PBE run on FeRh3N (space group P4/mmm, no. 123) finished: largest atomic moment = 2.54 μB, magnetisation = 0.00 T, size of the spin polarisation at Fermi level = 0.0 %, lead of parallel spins over the best other order = -38 meV per magnetic atom
a study of an altermagnet's splitting in HSE06 (with r²SCAN+U's k-mesh correction) run on LiCoO2 (space group Pna2_1, no. 33) (remark: from a coarse k-mesh) finished: mean altermagnetic splitting in HSE06 = 0.026 eV
r2SCAN run on Ca5N6 (space group C2/m, no. 12) finished: net magnetic moment = 0.0 μB/atom
r2SCAN run on Ca2Cu6P5 (space group I4/mmm) finished: calculated band gap = 0.0 eV; vs observed: band gap = 0 eV (a metal, no gap)
HSE06 run on ordered CsIn0.5Ga0.5H2 (space group P2_1/m, no. 11) finished: calculated band gap = 1.1 eV
r²SCAN+rVV10 run on Ca2NBr (space group R-3m, no. 166) finished: shear modulus = 42 GPa, Young's modulus = 104 GPa
r2SCAN run on Ba3VN3 (space group P6_3/m, no. 176) finished: density = 4.87 g/cm³, cohesive energy = 4.61 eV/atom, states at Fermi level = 0.07 per eV per atom
r²SCAN+rVV10 run on PbBi2S4 (space group C2/m) finished: formation energy = -0.5 eV/atom